Si2ON2 (space group Cmc21); QSGW with the vertex; band gap by QSGW with the vertex: 8.07 eV; least direct gap by QSGW with the vertex: 8.07 eV
ZnAlAsS (space group Pmn21); QSGW with the vertex; band gap by QSGW with the vertex: 3.06 eV; least direct gap by QSGW with the vertex: 3.11 eV
GaOF (space group P41212); QSGW with the vertex; band gap by QSGW with the vertex: 7.36 eV; least direct gap by QSGW with the vertex: 7.36 eV
Cd4TeS3 (space group R3m); QSGW with the vertex; band gap by QSGW with the vertex: 1.18 eV; least direct gap by QSGW with the vertex: 1.18 eV
AgMg2AlTe4 (space group I-42m); QSGW with the vertex; band gap by QSGW with the vertex: 3.28 eV; least direct gap by QSGW with the vertex: 3.28 eV
SbAsS3 (space group Pnma); QSGW with the vertex; band gap by QSGW with the vertex: 2.07 eV; least direct gap by QSGW with the vertex: 2.19 eV [experiment: SbAsS3 (amorphous): optical gap = 1.87 eV (film, 298 K, indirect allowed Tauc fit, after 532 nm laser illumination, optical transmission)]
B3 aluminum arsenide; QSGW with the vertex; band gap by QSGW with the vertex: 2.54 eV; least direct gap by QSGW with the vertex: 3.27 eV [experiment: band gap = 2.2 eV (0 K), smallest direct gap = 3.13 eV (Gamma-Gamma)]
Cu2CdSiSe3S (space group Cm); QSGW with the vertex; band gap by QSGW with the vertex: 1.82 eV; least direct gap by QSGW with the vertex: 1.82 eV
double perovskite strontium aluminum tantalate; QSGW with the vertex; band gap by QSGW with the vertex: 6.65 eV; least direct gap by QSGW with the vertex: 6.65 eV
Cd2OS (space group I-42d); QSGW with the vertex; band gap by QSGW with the vertex: 2.01 eV; least direct gap by QSGW with the vertex: 2.01 eV
beta-tin monosulfide; QSGW with the vertex; band gap by QSGW with the vertex: 0.78 eV; least direct gap by QSGW with the vertex: 1.18 eV [experiment: SnS (Pnma): band gap = 1.07 eV; SnS (alpha-SnS, orthorhombic Pnma): smallest direct gap = 1.39 eV (single crystal, 27 K, spectroscopic ellipsometry)]
Zn3Ta2O8 (space group C2/c); QSGW with the vertex; band gap by QSGW with the vertex: 6.78 eV; least direct gap by QSGW with the vertex: 6.84 eV [experiment: band gap = 4.5 eV (powder, UV-Vis diffuse reflectance)]
rutile tin dioxide; QSGW with the vertex; band gap by QSGW with the vertex: 4.10 eV; least direct gap by QSGW with the vertex: 4.10 eV [experiment: band gap = 3.6 eV (n-type), band gap = 3.8 eV (rutile, powder, UV-vis-NIR diffuse reflectance)]
Ba3Hf2O7 (space group I4/mmm); QSGW with the vertex; band gap by QSGW with the vertex: 6.75 eV; least direct gap by QSGW with the vertex: 6.86 eV
Hg2ZnTe3 (space group Cc); QSGW with the vertex; band gap by QSGW with the vertex: 0.80 eV; least direct gap by QSGW with the vertex: 0.80 eV
MgHg2Se3 (space group Imm2); QSGW with the vertex; band gap by QSGW with the vertex: 1.32 eV; least direct gap by QSGW with the vertex: 1.32 eV